Formula; Symmetry; Case; lab value; Functional; Remark; Result
Cd3 S2 Se4 Zn3; P3m1; -; -; GGA-PBEsol; -; mean atomic volume 24.0 Å^3/atom
Be2Si2PBi3; C2; -; -; HSE12s; -; computed bandgap energy 0.73 eV
Al5 Sb3 Se3; Pmm2; -; -; r2SCAN+SOC; -; formation energy -0.56 eV per atom
Si1 Ti1; Cmcm; -; Si1 Ti1 (orthorhombic, Pnma): formation enthalpy -39.2 kcal/mol; SOGGA; -; formation energy -0.91 eV per atom
galena (PbS); -; -; longitudinal speed of sound 3.65 km/s (from the elastic moduli and density), transverse speed of sound 1900 m/s, or 1.9 km/s (300 K, ultrasonic pulse-echo), Debye temperature 225 K (cubic NaCl, calorimetric, 3-D Debye fit to heat capacity, 50 K to room temperature); PET-OMAD-S (machine-learned potential); -; "aggregate compressional wave velocity VP 3.354 km s⁻¹; S-wave velocity of the polycrystalline material 1.808 km s⁻¹; θD^el 203.5 K"
C1 Pb1 Si1 Sn1; P3m1; -; -; HISS; -; elastic modulus C44 -2.05 GPa
Co3 Fe2 Mn1; P4/mmm; -2.4% biaxial strain in the (110) plane; -; HSE; -; "electronic density of states near the Fermi level (within about 0.2 eV) 0.186 states/eV per atom; near-EF spin polarization -0.66 %; largest atomic spin magnetic moment 3.595 Bohr magnetons; strain energy 16.58 meV atom⁻¹; ⟨σ∥⟩ (tension positive) -9.651 GPa"
Be1 Cd1 Se4 Zn2; Cm; -; -; r²SCAN; -; "lowest optical phonon frequency at Γ (imaginary shown as negative) 46.65 cm⁻¹; orientationally averaged electronic relative permittivity εr,∞ 6.245; n∞ (orientational average) 2.499"
TeO3; R-3c; -; -; r²SCAN; without LO-TO splitting; top zone-centre optical mode 847 cm⁻¹
Au7 V1; Fm-3m; on the lattice of VRh7; -; HISS; -; computed bandgap energy 0.00 eV
In2AlGaP2Sb2; Cm; -; -; MGGAC; -; computed bandgap energy 1.32 eV
La2 O6 V1 Zn1; R-3; -; -; r2SCAN+D3(BJ); -; magnetic moment per atom 0.10 μB per atom
Au9 Ni1 Pt2; C2/m; -; -; GGA-PBEsol; -; electronic density of states near the Fermi level (within about 0.4 eV) 0.533 states/eV per atom
La2NiAg; R3m; -; -; HSE; -; mean atomic volume 28.3 Å^3/atom
Au1 Co1 Sr4; P4/mmm; -; -; r2SCAN+rVV10; -; mean atomic volume 36.7 Å^3/atom
CuAl2-type CuIn2; I4/mcm; -; -; LDA (VWN); -; electronic density of states near the Fermi level (within about 0.2 eV) 0.382 states/eV per atom
Al2 C1 N1 O1 Y1; R-3m; -; -; r²SCAN; -; mean atomic volume 12.2 Å^3/atom
Sn1 V1; Cmmm; -; -; r²SCAN; -; mean atomic volume 19.7 Å^3/atom
Ca3 Mo1 O6; R3; -; -; r²SCAN; -; "lowest optical phonon frequency at Γ (imaginary shown as negative) 164.2 cm⁻¹; orientationally averaged electronic relative permittivity εr,∞ 4.168; n∞ (orientational average) 2.042; birefringence (ne − no) -0.018"
F2 O1 Se1; P1; -; -; HSE06+D3(BJ); -; computed minimum vertical band gap 6.029 eV
Ag1 Au1 K2 S2; C2/m; -; -; GGA-PBEsol; -; mean atomic volume 30.5 Å^3/atom
Ga2 In1 P3; C222_1; -; -; r²SCAN; -; "calculated density 4.376 g/cc; average nearest-neighbor distance ⟨dNN⟩ 2.396 Å; cell parameter a 5.616 Å; b-axis lattice constant 16.76 Å; lattice parameter c 5.599 Å; avg. NN distance at the P site (4 neighbors) 2.428 Å"
Se2 Sn7 Te5; C2/m; +1.5% shear strain between [100] and [010]; -; r²SCAN; doubtful: differences from other cells or methods may come from unequal k-meshes, smearings or other settings; lowest optical phonon frequency at Γ (imaginary shown as negative) -57.76 cm⁻¹
Cd1 K1 Li1 O2; P3m1; -; -; MACE-MPA-0 (machine-learned potential); -; formation energy -1.41 eV per atom